First-principles data

| formula | space group | system | method | computed minimum direct energy gap [eV] | experiment |
|---|---|---|---|---|---|
| Li2 O6 Te1 W1 | No. 14 | with r2SCAN cell and atomic positions | an optimally tuned hybrid with spin-orbit coupling | 5.67 | - |
| kesterite-type Cu2ZnGeS4 | - | with r2SCAN cell and atomic positions | HISS | 2.45 | band gap = 2.11 eV (10 K, optical transmission) |
| Bi12 O20 Ti1 | No. 197 | - | HSE06, corrected for spin-orbit coupling | 3.51 | - |
| CsCl-type TlBr | - | - | r2SCANh | 2.80 | smallest direct gap = 3.02 eV |
| Bi2ZnB2O7 | Pba2 | on the r2SCAN structure | PBE0 | 4.67 | - |
| Li1 Ni1 O4 P1 | No. 62 | - | B3LYP | 5.33 | optical gap = 5.1 eV (powder, main absorption edge in diffuse reflectance) |
| P2 Pd3 S8 | No. 164 | r2SCAN+rVV10 optimized structure | HSE06 with spin-orbit coupling | 2.78 | - |
| α-CuN3 | - | with r2SCAN cell and atomic positions | HSE06 with spin-orbit coupling | 2.35 | band gap = 4.17 eV |
| I2 O6 Pd1 | No. 61 | - | HSE06+D3 | 3.05 | - |
| Co1 Nb2 O6 | No. 60 | - | PBE0 | 4.60 | - |
| anglesite (PbSO4) | - | - | r2SCAN+rVV10 | 5.00 | - |
| BaMgF4 | Cmc21 | - | PBE0 | 10.00 | optical gap = 9.5 eV (absorption onset from transmission and excitation spectra) |